tetragonal Pt₄Ir (I4/m, No. 87) by MACE-MPA-0 (machine-learned potential) => average volume per atom 15.3 Å3/atom
orthorhombic TiMo₂Si₃ (Amm2, No. 38) by HSE => average volume per atom 14.1 Å3/atom
RbKSb2S4 (C2) by GGA-PBEsol => average volume per atom 30.4 Å3/atom
rhombohedral ordered Hf₀.₅Zr₀.₅Ge (R3̄m, No. 166) by TPSS => average volume per atom 20.1 Å3/atom
stannite HgCu₂GeS₄, -0.5% biaxial strain parallel to (110) by r²SCAN => average volume per atom 19.8 Å3/atom [measured: unstrained HgCu2GeS4 (I-42m): volume 19.84 Å³/atom (diffraction)]
rhombohedral V₃Ta₂Ge (R3̄m, No. 166) by GGA-PBEsol => average volume per atom 14.6 Å3/atom
CuAl2-type NiTa₂, -2% biaxial strain parallel to (100) by HSE => average volume per atom 15.1 Å3/atom [measured: unstrained NiTa2 (I4/mcm): volume 15.55 Å³/atom (diffraction)]
CoFe7 (Fm-3m) by LDA (remark: doubtful) => average volume per atom 9.6 Å3/atom
triclinic PdSe₂Br₆ (P1̄, No. 2), at a pressure of 4 GPa by optB88-vdW (remark: doubtful: it relaxed to a cell whose proportions differ from the given one's by over 8%) => average volume per atom 25.1 Å3/atom
Ag2InGaO4 (Pnnm) by PET-MAD-S 1.6+D3(BJ) (machine-learned potential) => average volume per atom 13.1 Å3/atom
tetragonal FeIrSrB₂ (I4̄m2, No. 119) by HISS (remark: doubtful) => average volume per atom 16.7 Å3/atom
MgV2O6 (C2/m) by MACE-MPA-0 (machine-learned potential) => average volume per atom 14.3 Å3/atom [measured: volume 11.28 Å³/atom (diffraction)]
beta-diniobium nitride by r²SCAN => average volume per atom 13.5 Å3/atom
orthorhombic Sr₂SiO₄ (strontium orthosilicate) (Fddd, No. 70) by rigid-ion Morse (force field) => average volume per atom 15.6 Å3/atom
hexagonal Zn₂Ca₂SiGe (P6̄m2, No. 187) by r²SCAN => average volume per atom 21.4 Å3/atom
orthorhombic Ti₂HfN₂ (Immm, No. 71) by PET-OMat-S (machine-learned potential) => average volume per atom 12.5 Å3/atom